First-principles data

Crystal, Space group, System, measured, Method, Volume [Å3/atom]
CaZnPN, P4/nmm, -, -, HSE03, 15.9
cubic Mg3PBr3, "Pm-3m, cubic", -, -, DFT-LDA, 22.0
Na2ThAs2, P-3m1, -1.2% biaxial strain in the (11-20) plane, -, GGA-PBEsol, 25.4
InTe, Fm-3m, -, volume 29.22 Å³/atom (diffraction), GGA-PBEsol, 29.2
rhombohedral SiCl3, "R-3, rhombohedral", -, -, rVV10, 28.0
triclinic AgCuCdSnSeS3, "P1, triclinic", -, -, PET-MAD-S 1.6 (machine-learned potential), 23.6
tetragonal SnSi7, "I-42m, tetragonal", -, -, r²SCAN, 21.6
TiPtZnIn, F-43m, -, -, BEEF-vdW, 17.2
NaBVO4, I-4, -, -, r²SCAN, 12.1
orthorhombic NbInGa, "Cmcm, orthorhombic", -, -, r2SCAN+SOC, 18.4
tetragonal TaRh2Ni, "P4/mmm, tetragonal", -, -, HSE, 13.6
hexagonal Ti6Si2C, "P-62m, hexagonal", -, -, GAM, 13.6
K2ScInI4Br2, P-1, -, -, SevenNet-l3i5 (machine-learned potential), 42.9
NaAlS2, P-3m1, -, -, r²SCAN, 17.8
tetragonal TaPt8, "I4/mmm, tetragonal", -, -, optB88-vdW, 15.8
cubic TiNi2, "Fd-3m, cubic", uniaxially strained by -0.8% along [001], -, EAM (force field), 12.8
L12 Pd3Au, -, -, -, EAM (force field), 15.3
monoclinic Mg2VN3, "C2/c, monoclinic", -, -, GGA-PBEsol, 11.1
CsLi2ScBr6, R-3, -, -, DFT-LDA, 31.1
trigonal CoBi2O6, "P-31m, trigonal", -, -, GGA-PBEsol, 12.3
MgSnS2, P3m1, -, -, SevenNet-l3i5 (machine-learned potential), 25.3
rhombohedral CsBaF3, "R3c, rhombohedral", -, -, optB86b-vdW, 24.4
rhombohedral RbAu3Si, "R3m, rhombohedral", +1.5% (11-20) biaxial strain, -, GGA-PBEsol, 23.0
monoclinic Ba2HgAsSb, "P21/m, monoclinic", -, -, HSE, 37.2